DFT results

According to PBE+D3(BJ), a two-dimensional (2D) nanosheet of In2SeS (space group Cm) (2-layer) has an energy of cleavage of 0.31 J/m².
At the r2SCAN meta-GGA level, HfV2H4 (space group I41/a) shows a density of electronic states g(E) within roughly 0.4 eV on either side of the Fermi level of 0.440 states/eV per atom.
At the DFT (PBEsol) level, a neutral missing tin atom (site 1 of 2) in Sn3SiO8 (space group C2/m) (relative to the pure elements, supercell of 36 atoms) (remark: doubtful: it includes the strain energy of another functional's geometry) shows an E_f of 10.06 eV.
According to rVV10, aluminum incorporated on the germanium sublattice (site 1 of 2) in ScGe2SbTe5 (space group P3m1) (sublattice concentration 1/8) has a cell length a of 4.275 Å, a c of 17.27 Å, an average distance from the dopant site to its 6 nearest neighbors of 2.985 Å and a volume change per atom of -0.466 %.
At the HSE06@PBE level, the (110) surface of chalcopyrite InGaP2 (d_slab = 4.0 Å) shows an ionization energy of 5.92 eV.
According to revPBE, Pd2GeSi (space group Pmn21) has a density of electronic states g(E) within roughly 0.2 eV on either side of the Fermi level of 0.264 states/eV per atom.
According to DFT (PBEsol), Zn substituting for Co in TaNbCo4 (space group F-43m) (1 in 16) has a cell length a of 6.661 Å, an average distance from the dopant site to its 6 nearest neighbors of 2.379 Å and a volume change per atom of 1.051 %.
According to r²SCAN+D3(BJ), a sheet of 2H-TaS2 (space group P63/mmc) (2 layers) has an energy of cleavage of 0.47 J/m².
At the r²SCAN+D4 level, the (010) surface of beta-silver(I) telluride (d_slab = 4.5 Å) (remark: doubtful: it includes the strain energy of another functional's geometry) shows a surface energy σ of 0.44 J/m².
At the DFT (PBEsol) level, the (11-20) surface of InGaAl2Sb4 (space group R3m) (d_slab = 4.4 Å) shows a calculated min. direct gap of 1.337 eV.
At the r2SCAN meta-GGA level, SnSi3S4Se4 (space group P1) (remark: doubtful: it includes the strain energy of another functional's geometry) shows a ΔE_mix vs. P1 SiSSe and P1 SnSSe of -4.733 meV/atom.
At the DFT (PBE) level, aluminum incorporated on the nickel sublattice in CoPt2Ni (space group Pmmm) (doped with 25% aluminum) shows a density of electronic states g(E) within roughly 0.4 eV on either side of the Fermi level of 1.132 states/eV per atom, a spin polarisation in the vicinity of the Fermi level of -51.17 %, a M_tot per cell of 11.83 μ_B and a largest local magnetic moment (spin contribution) of 1.923 μ_B.
As measured, BiInS3 (Pnma) has a band gap of 1.3 eV (film, 500 nm, optical absorption). According to PBE+D3(BJ), BiInS3 (space group Cm) has a calculated electronic band gap of 1.02 eV.
According to r²SCAN+rVV10, the (11-20) surface of HfNbCN (space group R3m) (9.4 Å film) has a work function Φ of 3.30 eV.
According to DFT (PBEsol), Sc2GaAlN4 (space group I-4) has a cell length a of 4.682 Å and a c of 9.132 Å.
As measured, Ge2SSe (alloy, Pnma) has an ionisation energy of 5.6 eV (XPS). At the DFT (PBEsol) level, the (010) surface of Ge2SSe (space group Cm) (5.8 Å film) shows an ionization energy of 4.74 eV.